DFT results

crystal  symmetry  case  theory  remark  result  measured
B2 CoGa  -  -1.5% biaxial strain in the (001) plane  PET-MAD-S 1.6 (machine-learned potential)  -  lowest zone-centre optic mode frequency (negative when imaginary) 248.0 cm⁻¹  -
AgCuIn4  I422  -  r²SCAN+D3(BJ)  -  mean atomic volume 20 A^3/atom  -
wurtzite InN  -  -  PET-MAD-S 1.6 (machine-learned potential)  -  elastic modulus C44 49.04 GPa; Poisson's ratio (Voigt–Reuss–Hill average) 0.326; Vickers hardness HV from an empirical formula 8.250 GPa; longitudinal sound velocity vl (polycrystalline) 5.550 km s⁻¹; S-wave velocity of the polycrystalline material 2.818 km s⁻¹; Debye characteristic temperature from elastic data 376.8 K  nanoindentation hardness 8.8 GPa (295 K, nanoindentation on the basal faces), Debye temperature 660 K (calorimetric, fit over narrow temperature range, heat capacity Debye fit); InN (P63mc): C44 55 GPa (film, grazing-incidence inelastic x-ray scattering)
CaAgAs  P63/mmc  +1% uniaxial strain along [11-20]  GGA-PBEsol  -  mean atomic volume 22 A^3/atom  unstrained CaAgAs (P-62m): volume 21.32 Å³/atom (diffraction)
InTe  P63/mmc  -  rev-vdW-DF2  without LO-TO splitting  ω_max(Γ) 197 cm⁻¹  -
YScTa2O8  P2  +1% uniaxial strain along [010]  rVV10  -  calculated smallest direct gap 4.229 eV  -
sylvanite AuAgTe4  -  +1.5% uniaxial strain along [010]  PET-OMAD-S+D3(BJ) (machine-learned potential)  doubtful: it relaxed to a cell whose proportions differ from the given one's by over 8%  mean atomic volume 24 A^3/atom  unstrained AuAgTe4 (P2/c): volume 27.81 Å³/atom (diffraction)
Fe2MnNi3B6  Amm2  -  GGA-PBE  -  net spin moment 0.2 μ_B/atom  -